DFT results

compound	space group	case	method	remark	result	measured
NbRu2In	Fm-3m	-	TM	-	DOS within ~0.2 eV of E_F 0.081 states/eV per atom	-
Mg2Cu3S4Te	R3m	-	LDA	-	DOS within ~0.2 eV of E_F 0.600 states/eV per atom	-
CaAg2	Imma	-3% biaxial strain in the (010) plane	BEEF-vdW	-	DOS within ~0.2 eV of E_F 0.400 states/eV per atom; strain energy E_s 14.76 meV atom⁻¹; ⟨σ_∥⟩ (tension positive) -3.336 GPa	-
HfTa2	P-6m2	-	vdW-DF3-opt1	-	DOS within ~0.2 eV of E_F 1.136 states/eV per atom; average v_F 3.606 10⁵ m/s	-
BaLa2O3	P-3m1	-	HSEsol+SOC	-	DOS within ~0.2 eV of E_F 0.249 states/eV per atom	-
L10 FePt	P4/mmm	-	optB88-vdW	-	DOS within ~0.2 eV of E_F 0.676 states/eV per atom; average v_F 4.938 10⁵ m/s; electron spin polarization in an energy window around E_F -40.29 %; largest atomic spin magnetic moment 2.871 μ_B	ordered moment = 2.8 μB (for Fe, by neutron diffraction, on a bulk sample)
TiTaWMo	Cmm2	-	LDA	-	DOS within ~0.2 eV of E_F 1.050 states/eV per atom; average v_F 3.976 10⁵ m/s	-
BaTaP2	R-3m	-	GGA-PBEsol	-	DOS within ~0.2 eV of E_F 0.545 states/eV per atom; average v_F 4.354 10⁵ m/s; Hill shear modulus 52.74 GPa; E_VRH 133.0 GPa; stiffness matrix element C11 148.5 GPa; stiffness matrix element C12 45.41 GPa	-
V2NiSi2	Immm	-	optPBE-vdW	-	DOS within ~0.2 eV of E_F 0.549 states/eV per atom	-
TaV2C	Cmcm	-	GGA-PBEsol	-	DOS within ~0.2 eV of E_F 0.442 states/eV per atom; Hill shear modulus 163.1 GPa; E_VRH 408.4 GPa; Poisson's ratio ν_H in the Hill approximation 0.252; speed of sound (longitudinal, polycrystalline) 6.820 km/s; speed of sound (shear waves, polycrystal) 3.927 km/s	-
NiCuPb2	P-3m1	on the lattice of NiCuSb2	HSE06	-	DOS within ~0.2 eV of E_F 0.309 states/eV per atom; average v_F 11.55 10⁵ m/s	-
Zr3S3Se2Te	P3m1	-	optB88-vdW	-	DOS within ~0.2 eV of E_F 0.202 states/eV per atom	-
Ba2Au2Sn	Immm	-3% biaxial strain in the (100) plane	AM05	-	DOS within ~0.2 eV of E_F 0.374 states/eV per atom	-
Ru3Zn	P4/mmm	on the lattice of Co3Zn	SCAN	-	DOS within ~0.2 eV of E_F 0.798 states/eV per atom; average v_F 5.108 10⁵ m/s	-
A15 Nb3Si	-	+1% uniaxial strain along [110], other dimensions held	WC	-	DOS within ~0.2 eV of E_F 1.378 states/eV per atom	-
Y2Zn4AlGa3	C222	-	r²SCAN	-	DOS within ~0.2 eV of E_F 0.208 states/eV per atom	-
HfZrNbTe6	P3m1	+1.6% biaxial strain in the (0001) plane	HSE03	-	DOS within ~0.2 eV of E_F 0.378 states/eV per atom	-
Mg2GaSi	Amm2	-	TM	doubtful: the cell isn't fully relaxed	DOS within ~0.2 eV of E_F 0.217 states/eV per atom; average v_F 8.335 10⁵ m/s	-
MgCd	P4/mmm	-	HSE03+SOC	doubtful: it relaxed to a cell whose proportions differ from the given one's by over 8%	DOS within ~0.2 eV of E_F 0.319 states/eV per atom; average v_F 12.94 10⁵ m/s	-
ZrWSe2Te2	P2/m	-	LDA	-	DOS within ~0.2 eV of E_F 0.585 states/eV per atom	-
NaMoO2	R-3m	-	GGA-PBEsol	-	DOS within ~0.2 eV of E_F 0.265 states/eV per atom; average v_F 6.204 10⁵ m/s; Hill shear modulus 94.18 GPa; E_VRH 238.0 GPa; stiffness matrix element C11 329.4 GPa; stiffness matrix element C12 110.0 GPa	-
Hf2NbCN2	I4/mmm	-	GGA-PBEsol	-	DOS within ~0.2 eV of E_F 0.278 states/eV per atom; Hill shear modulus 180.3 GPa; E_VRH 447.0 GPa; stiffness matrix element C11 552.3 GPa; stiffness matrix element C12 245.6 GPa; stiffness matrix element C13 107.0 GPa	-
HfZrCSe	R3m	-	GAM	-	DOS within ~0.2 eV of E_F 0.126 states/eV per atom	-
MnAgZnIn	P4mm	-0.75% uniaxial strain along [110]	LDA	-	DOS within ~0.2 eV of E_F 0.503 states/eV per atom; average v_F 4.627 10⁵ m/s; largest atomic spin magnetic moment 3.565 μ_B	-